Task: estimate the DFT (PBEsol) result for LaPt2GeGa (space group Pmm2).
Answer: mean density of states in a window of roughly ±0.2 eV centred on EF 0.549 states/eV per atom

Q: What does DFT (LDA) give for NiAs-type TiSb?
A: The mean density of states in a window of roughly ±0.2 eV centred on EF is 0.891 states/eV per atom and the average Fermi velocity is 2.533 10⁵ m/s.

Task: estimate the DFT (PBE) result for Na2NdCrSb2 (space group C2/m).
Answer: cell volume per atom 30 Å^3/atom

Q: What does PET-OMAD-S (machine-learned potential) give for Y2LuO4Cl (space group P4/mmm) (pressurized to 6 GPa)?
A: The cell volume per atom is 15 Å^3/atom.

Q: What does DFT (LDA) give for GeSc2SeTe3 (space group Imm2) (at 0.5 GPa) (remark: doubtful: the gap is so narrow that the bands may be crossed or inverted)?
A: The calculated band gap is 0.1 eV.

Task: estimate the DFT (r2SCAN) result for Ga3AlN4 (space group Amm2) (+2% uniaxial strain along [010], other dimensions held).
Answer: directional harmonic mean hole mass ⟨1/mh*⟩⁻¹ 0.474 m₀, strain energy 5.161 meV atom⁻¹ and tension-positive uniaxial stress 7.418 GPa

Task: estimate the DFT (PBE) result for CuAlInO4 (space group R3m).
Answer: crystal density 5.551 g/cm³, mean NN distance 1.953 Å, lattice parameter a 3.341 Å, lattice parameter c 25.01 Å and average distance from the Cu site to its 4 nearest neighbors 1.984 Å

Q: What does DFT (PBE) give for ordered Sn0.5Si0.5O2 (space group Pmn21)?
A: The cell volume per atom is 10 Å^3/atom.

Q: What does DFT (PBE) give for a sheet of ordered PbS0.5Se0.5 (+2% in-plane biaxial strain)?
A: The electron effective mass is 0.19 m₀.

Task: estimate the PBEsol+D3 result for Zn4TeO7 (space group F-43m) (remark: doubtful: it includes the strain energy of another functional's geometry).
Answer: E_f -1.3 eV/atom

Task: estimate the DFT (r2SCAN) result for V6Ca2BaO15 (space group P1).
Answer: magnetization M 0.0 μB per atom

Task: estimate the DFT (PBE) result for B20 RuGe (space group P213) ((111) in-plane biaxial strain of +1%).
Answer: strain energy 2.828 meV atom⁻¹ and mean in-plane stress σ∥ (positive = tensile) 3.456 GPa

Task: estimate the DFT (PBEsol) result for Na2PF (space group P3) (uniaxial strain ∥ [0001]: -0.75%).
Answer: average transverse strain 0.283 %

Q: What does PET-OMat-S+D3(BJ) (machine-learned potential) give for InGaSeTe (space group R3m) (+1.2% biaxial strain in the (0001) plane)?
A: The lowest q = 0 optical phonon frequency ν_opt (minus sign if imaginary) is 39.80 cm-1.

Q: What does DFT (PBE) give for ordered W0.5Mo0.5Se0.25S1.75 (space group Cm)?
A: The calculated band gap is 0.8 eV.

Q: What does PET-OMAD-S (machine-learned potential) give for B1 SiC?
A: The bulk modulus B0 is 259 GPa.
In experiments on SiC (β (cubic), F-43m), the bulk modulus is 224 GPa.

Task: estimate the SevenNet-0 (machine-learned potential) result for ZrSi5C3Ge3 (space group P3m1) (remark: without LO-TO splitting).
Answer: highest-frequency Γ mode without LO–TO splitting 805 cm-1

Task: estimate the DFT (PBEsol) result for AlIn3N3Sb (space group Pmm2).
Answer: mean density of states in a window of roughly ±0.2 eV centred on EF 0.160 states/eV per atom

Task: estimate the DFT (r2SCAN) result for ordered Al0.25In0.75As (space group P-43m).
Answer: cell volume per atom 27 Å^3/atom

Task: estimate the PET-OMat-S (machine-learned potential) result for BaMnAsBi (space group I-4m2) (fixed BaMnSbBi cell) (remark: without LO-TO splitting).
Answer: highest-frequency Γ mode without LO–TO splitting 184 cm-1

Task: estimate the MACE-MPA-0 (machine-learned potential) result for ordered Cd0.25Zn0.75O (space group Cm) ((100) in-plane biaxial strain of -1%).
Answer: cell volume per atom 13 Å^3/atom

Task: estimate the WC result for matlockite-type SrFBr (space group P4/nmm) (remark: doubtful).
Answer: directional harmonic mean hole mass ⟨1/mh*⟩⁻¹ 1.099 m₀

Task: estimate the DFT (PBEsol) result for ordered Ge0.25Si0.75 (space group P-4m2) (fixed SnSi3 cell) (remark: without LO-TO splitting).
Answer: highest-frequency Γ mode without LO–TO splitting 425 cm-1
In the lab, Ge0.25Si0.75 (diamond-type random alloy, Fd-3m) shows a highest zone-centre phonon of 502 cm⁻¹ (film, 300 K, Raman scattering).

Task: estimate the DFT (PBEsol) result for HfGe2SiO8 (space group Pm) ((001) in-plane biaxial strain of +0.8%).
Answer: cell volume per atom 10 Å^3/atom